iodine pentafluoride (space group Cmc21) by r2SCAN+D3(BJ) -> mean atomic volume 16 Å^3/atom [measured: IF5 (C2/c): volume 15.91 Å³/atom (diffraction)]
barium copper oxide (BaCu2O2) (space group I41/amd), (110) biaxial strain, ε = -3% by LDA -> computed bandgap 1.1 eV
Mn2GeCl6 (space group C2/m), 90-degree spiral spin configuration by CAM-B3LYP (remark: doubtful: the k-mesh, or the interpolation on it, may be too coarse) -> energy relative to the ferromagnetically initialized state -12.32 meV per Mn atom
barium lutetium iron oxide (BaLuFe4O7) (space group I-4) by optB88-vdW -> computed bandgap 0.0 eV
CdSbSe2Cl (space group C2/m) by PBEsol (remark: doubtful) -> low-frequency dielectric constant 37
titanium vanadium carbide (Ti2V2C3) (space group R3m), P = 6 GPa by LAK (remark: doubtful: the average over energy may be far from the value at the Fermi level itself, and can even change the other way) -> near-Fermi-level density of states (DOS, window half-width ≈ 0.2 eV) 0.373 states/eV per atom
Mg4MnCd3S4Te4 (space group Cm), uniaxially strained by +4.5% along [010], zero transverse strain by PBEsol -> net spin moment 0.3 μB/atom
Sn2BiSbSe5 (space group Cmc21) by PBEsol -> E_f -0.3 eV atom⁻¹
lanthanum yttrium oxide (space group P-6m2), (0001) biaxial strain, ε∥ = +1.6%, ε⊥ = 0 by HSE06 -> CBM effective mass 0.52 m0
Cu2STe (space group I-42d) by TASK -> computed bandgap 0.0 eV
Mo2Ta2S3Te5 (space group P3m1), lattice fixed to that of Mo2V2S3Te5 by r2SCAN+rVV10 -> mean nearest-neighbor separation 2.598 Å
lead cadmium beryllium telluride (Pb2CdBeTe4) (space group P3m1) by r2SCANh -> computed bandgap 1.1 eV